K3B2Ta3O12 (P-62m)
functional: PBEsol
theoretical E_g: 2.7 eV
measured: band gap = 4.0 eV (tungsten bronze)

Bi3SbSe3Te3 (Pm), 2D slab, 1 layer
functional: LDA
theoretical E_g: 0.5 eV

SnHfO4 (Cmmm)
functional: HSE06@PBE
theoretical E_g: 4.2 eV

HfTiO4 (P2/c), (001) face, 7.7 Å film
functional: PBE
theoretical E_g: 2.3 eV
measured: HfTiO4 (orthorhombic, Pbcn): optical gap = 3.42 eV (nanostructure, nanocrystalline sputtered film, allowed indirect transition, optical transmission)

K2TaNbO6 (P4mm)
functional: HSE06@PBE
theoretical E_g: 3.7 eV
measured: KTa0.5Nb0.5O3 (alloy): band gap = 3.6 eV

Li2GeWO6 (R-3), (11-20) surface, 10.1 Å film
functional: LDA
theoretical E_g: 2.1 eV

GeS (R3m), (11-20) surface, 3.8 Å film
functional: HSEsol
remark: doubtful: the cells may differ in a second way, such as a distortion that only some of them made, so their differences needn't come from the stated change
theoretical E_g: 1.7 eV
measured: bulk GeS (orthorhombic): band gap = 1.6 eV (indirect)

TaAs, (100) film, about 9 Å thick
functional: HSEsol
theoretical E_g: 0.0 eV

CdZnS2 (R3m)
functional: HSE06
theoretical E_g: 2.5 eV

W3Ge2Si4 (Fmm2), (010) face, 13.9 Å film
functional: PBEsol
theoretical E_g: 0.0 eV

B20 CoSi, (001) face, 4.4 Å film
functional: revPBE
theoretical E_g: 0.0 eV

β-Si3N4, (0001) face, 5.9 Å film
functional: PBEsol
theoretical E_g: 2.2 eV
measured: bulk Si3N4 (amorphous): band gap = 5.0 eV (stoichiometric)

Mg3P2 (Pn-3m)
functional: PBE
theoretical E_g: 1.1 eV
measured: Mg3P2 (Ia-3): band gap = 1.6 eV (approximate value)

MgZnSe2 (P6_3mc), (10-10) face, 7.2 Å film
functional: HSE06
theoretical E_g: 2.6 eV

VCl3 (R-3), 2D slab, 2 layers
functional: r2SCAN+rVV10
theoretical E_g: 0.5 eV
measured: VCl3 (R-3): band gap = 2.08 eV (film, 1 layer, 4.3 K, scanning tunnelling spectroscopy)

HfTiN2Cl2 (P2_1/m), 2D slab, 1 layer
functional: HSE06
theoretical E_g: 2.2 eV

alpha-ZnP2, (001) face, 9.2 Å film
functional: PBEsol
theoretical E_g: 1.4 eV
measured: bulk ZnP2 (P41212): band gap = 2.21 eV (optical spectra)

NbC, thin film exposing the (001) face, about 11 Å thick
functional: WC
theoretical E_g: 0.0 eV

PbTe (Fm-3m), (110) face, 4.5 Å film
functional: PBE
theoretical E_g: 1.0 eV
measured: bulk PbTe (rock salt, Fm-3m): band gap = 0.31 eV (300 K)

Li2CS2O (Cc)
functional: HSE06@PBE
theoretical E_g: 3.0 eV

Cs2NaFeF6 (Fm-3m)
functional: PBEsol
theoretical E_g: 1.6 eV

Sc2GaN3 (Immm), (010) face, 6.7 Å film
functional: r2SCAN
theoretical E_g: 1.4 eV

Ir2ZnB2 (I4/mmm), (101) face, 5.8 Å film
functional: vdW-DF
theoretical E_g: 0.0 eV

MgO, thin film exposing the (001) face, about 10 Å thick, with Cu for the outermost Mg
functional: optB86b-vdW
theoretical E_g: 0.0 eV

In4GaAlP6 (Pm)
functional: HSE06@PBE
theoretical E_g: 1.5 eV

wurtzite InSb, (11-20) face, 7.0 Å film
functional: PBE
theoretical E_g: 0.7 eV
measured: bulk InSb (sphalerite, F-43m): band gap = 0.17 eV (300 K, direct)

Si3GeO8 (P2)
functional: r2SCAN
theoretical E_g: 5.1 eV

m-ZrO2, (001) face, 5.3 Å film
functional: PBE0@PBE
theoretical E_g: 6.6 eV
measured: bulk ZrO2 (P21/c): band gap = 5.5 eV

KScBr4 (Cmmm), (010) surface, 21.2 Å film
functional: HSE06
theoretical E_g: 3.8 eV

Sr2RuNbO6 (I4/m)
functional: RPBE
theoretical E_g: 0.0 eV

TiCrFe2S4 (P2/m)
functional: LAK
remark: doubtful
theoretical E_g: 0.0 eV

In2GaAlAs3P (Cm)
functional: r2SCAN
theoretical E_g: 1.0 eV